[r2SCAN+rVV10] PbHg10TcSe4S8 (space group P1): net magnetic moment μ = 0.00 μB/atom
[DFT-r2SCAN] ScZr2Al (space group I4/mmm), (112) surface: surface energy = 1.55 J/m2
[DFT-r2SCAN] Y₄Si₂O₇S₃ (space group I4₁/amd, no. 141): enthalpy of formation = -3.17 eV per atom
[DFT-r2SCAN] Sc₂O₃ (space group Pbcn, no. 60): V/N = 11.3 Å3/atom; vs experiment: Sc2O3 (Ia-3): volume 11.80 Å³/atom (diffraction)
[DFT-r2SCAN] Lu₂CuGa₃ (space group P3m1, no. 156): ρ_calc = 9.30 g/cm^3, formation energy ΔE_cp relative to the most competing phases = -14 meV/atom, atomisation energy per atom = 4.14 eV per atom, density of states at the Fermi energy = 0.17 per eV per atom
[DFT-HSE06] La3AsSe3 (space group R3c): theoretical electronic band gap = 1.43 eV
[r2SCAN+rVV10] LaAsO₃ (space group P2₁/m, no. 11): V/N = 14.0 Å3/atom
[r2SCAN+rVV10] NaMgB13C (space group Ima2): enthalpy of formation = -0.19 eV per atom
[DFT-HSE06] SrYMgTaO6 (space group P-1): theoretical electronic band gap = 5.90 eV
[DFT-r2SCAN] LaNi₄Sn₂ (space group I4/mcm, no. 140): enthalpy of formation = -0.40 eV per atom
[MS2] Zn₅InTe₆ (space group R3m, no. 160): net magnetic moment μ = 0.00 μB/atom
[DFT-HSE06] Rb2NaLiCa4I12 (space group C2/m): theoretical electronic band gap = 4.91 eV
[r2SCAN+rVV10] CsSc₉In₈Hf₃Se₂₄ (space group R3̄m, no. 166): theoretical minimum direct band gap = 0.50 eV
[DFT (LDA)] AcSnGe (space group Cmcm, no. 63), (1 5 1) surface plane: work function Φ = 3.29 eV
[r2SCAN+U, at the ground state's structure] NaBa4Lu3H6O6 (space group R-3): estimated E_C − E_5d(Ce³⁺) = 0.75 eV
[DFT-r2SCAN] Lu₂In₄O₉ (space group P6₃cm, no. 185): enthalpy of formation = -2.46 eV per atom
[DFT-r2SCAN] LiPd2ScTe2 (space group I-42d), (101) surface (remark: on (101), next to Pd): dissociation barrier of adsorbed H₂ (r2SCAN) = 0.22 eV, TS energy for H₂ bond scission calculated with the r2SCAN meta-GGA = -0.08 eV, DFT-r2SCAN energy of side-by-side H₂ dissociation products = -0.12 eV
[DFT-HSE06] wurtzite MgTe (space group P63mc): theoretical minimum direct band gap = 3.37 eV, theoretical fundamental gap including spin–orbit effects = 3.09 eV; vs experiment: band gap 3.49 eV (β, wurtzite, direct)
[RPBE] MnFe₂Ni (space group P4/mmm, no. 123), (1 1 1) surface plane: N adsorption energy (RPBE) = -0.83 eV
[DFT-r2SCAN] Chevrel-phase MgMo3Se4 (space group P-1): enthalpy of formation = -0.79 eV per atom
[DFT-HSE06] Zn2ReAs3O13 (space group P-3): theoretical minimum direct band gap = 4.12 eV, theoretical fundamental gap including spin–orbit effects = 3.97 eV
[DFT-r2SCAN] Ba4ZrO6 (space group R-3c): ρ_calc = 6.05 g/cm^3, formation energy ΔE_cp relative to the most competing phases = 53 meV/atom, atomisation energy per atom = 5.91 eV per atom
[DFT-r2SCAN] Pd₂Cu₁₀AgAu₁₁ (space group P4/mmm, no. 123): theoretical electronic band gap = 0.00 eV
[r2SCAN+rVV10] LiHg₂InS₄ (space group Pmn2₁, no. 31): enthalpy of formation = -0.66 eV per atom